First-principles data

1. InBPSb [P-4m2]: r²SCAN computed band gap E_g 0.00 eV
2. NbSe2Cl2, atomically thin sheet: r²SCAN computed band gap E_g 1.39 eV
3. ZrMnTe4 [P-3m1], on the lattice of TiMnTe4: HSE06 computed band gap E_g 0.00 eV
4. Ti4AlN3 [P63/mmc], +3% biaxial strain in the (10-10) plane: HSE12s computed band gap E_g 0.00 eV [experiment: unstrained Ti4AlN3 (P63/mmc): band gap 0 eV (a metal, no gap)]
5. W3Si2 [P4/mbm], -2% isotropic strain within the (001) plane: PBEsol computed band gap E_g 0.00 eV
6. HfCaN2 [R-3m], P2/m ordering: r2SCANh computed band gap E_g 1.50 eV
7. LuNaTe2 [P6_3/mmc]: HSE06 computed band gap E_g 1.89 eV
8. KCsTeSe [P3m1], at the lattice parameters of CsRbTeSe: sX-LDA computed band gap E_g 1.01 eV
9. SnHgCu2S4 [Aem2]: PBEsol computed band gap E_g 0.00 eV [experiment: SnHgCu2S4 (I-42m): band gap 0.83 eV (powder, UV/Vis/NIR diffuse reflectance)]
10. AlKTe2 [P4_2/m], -3% isotropic strain within the (001) plane: evGW0@PBEsol computed band gap E_g 3.46 eV
11. PdAuMn [I4mm]: PBEsol (remark: not the ground state) computed band gap E_g 0.00 eV
12. Mg4Te2I3Br [Cm]: EV93 computed band gap E_g 1.74 eV